DFT results

Formula; Space group; Case; Theory; Result; measured
monoclinic CrSbS4; C2/m; at 600 K; r²SCAN+rVV10; "lattice thermal conductivity along the a axis 1.5 W/m-K; LTC along the b-axis 14 W/m-K; κL,c 11 W/m-K"; -
half-Heusler TiCoSb; F-43m; at 300 K; r²SCAN; "κL 25 W/m-K; lattice thermal conductivity without isotope scattering 26 W/m-K; lattice thermal conductivity at a crystallite size of 100 nm 13 W/m-K; phonon thermal diffusivity Dph 11 mm²/s; isochoric heat capacity per unit volume 2.26 MJ/(m³ K); anharmonic phonon linewidth as a percentage of phonon frequency (weighted by heat capacity) 0.39"; thermal conductivity = 19 W/(m K) (polycrystal, 295 K)
hexagonal Ru2Ba5O9Cl2; P63/mmc; at 300 K; r²SCAN; "lattice thermal conductivity along the a axis 1.3 W/m-K; LTC along the b-axis 1.3 W/m-K; κL,c 0.71 W/m-K"; -
CaYO(BO3); Pnma; at 600 K; r²SCAN; "κL 2.6 W/m-K; lattice thermal conductivity without isotope scattering 2.7 W/m-K; lattice thermal conductivity at a crystallite size of 100 nm 2.3 W/m-K; phonon thermal diffusivity Dph 0.92 mm²/s; isochoric heat capacity per unit volume 2.85 MJ/(m³ K); anharmonic phonon linewidth as a percentage of phonon frequency (weighted by heat capacity) 3.8"; -